Calculated properties

Formula; Space group; Method; Shear modulus [GPa]; Elastic modulus [GPa]; Negative ratio of transverse to axial strain; Volumetric mass density [g cm⁻³]; Bulk modulus [GPa]; Elastic anisotropy (universal index); expt.
Nb5Ru; Cmmm; r2SCAN meta-GGA; 74.1; 198; 0.34; 9.15; 202; 0.43; -
MnAs2S4; No. 12; r²SCAN+rVV10; 12.7; 33.3; 0.31; 3.72; 23.2; 13; -
Sc2ZrNbN4; P2/m; r2SCAN meta-GGA; 170; 416; 0.23; 6.07; 252; 0.12; -
BaCaCrF7; No. 13; r²SCAN+U; 28.1; 73.7; 0.31; 4.31; 64.6; 0.46; -
Ta4AlGe; No. 97; r2SCAN meta-GGA; 117; 294; 0.26; 13.5; 204; 0.38; -
LaRhIr; No. 74; r2SCAN meta-GGA; 56.1; 151; 0.35; 12.7; 166; 0.40; -
Nb11W5; No. 221; r2SCAN meta-GGA; 40.8; 115; 0.41; 11.7; 214; 1.3; -
SrZrO3 (strontium zirconium oxide); No. 74; r2SCAN meta-GGA; 84.1; 215; 0.28; 5.41; 160; 0.16; "SrZrO3 (Pnma): Poisson's ratio 0.25, density 5.48 g/cm³, bulk modulus 157 GPa (powder, quoted from McKnight et al. and Knight and Bull); SrZrO3 (perovskite, Pnma): Young's modulus 170 GPa"
TbCuB5O10; Ibam; r2SCAN meta-GGA; 63.3; 165; 0.30; 4.30; 110; 4.3; -
PuO(AsO4); No. 15; r2SCAN meta-GGA; 26.4; 65.5; 0.24; 6.05; 22.2; 6.9; -
TaNi3Pt4; No. 139; r2SCAN meta-GGA; 103; 270; 0.31; 17.1; 238; 0.41; -
CaScMg6; No. 123; r2SCAN meta-GGA; 19.3; 49.4; 0.28; 1.93; 37.1; 4.3; -
TaNb12Sn3; No. 47; r2SCAN meta-GGA; 65.4; 174; 0.33; 9.24; 174; 0.19; -
Na3B6O10Cl; No. 19; r2SCAN meta-GGA; 30.7; 74.4; 0.21; 2.32; 37.7; 1.8; -
BiMgO(AsO4); No. 2; r2SCAN meta-GGA; 39.8; 100; 0.26; 6.07; 66.8; 1.5; -
Cu3Sn4; No. 166; r2SCAN meta-GGA; 30.8; 82.1; 0.33; 7.87; 81.0; 0.21; -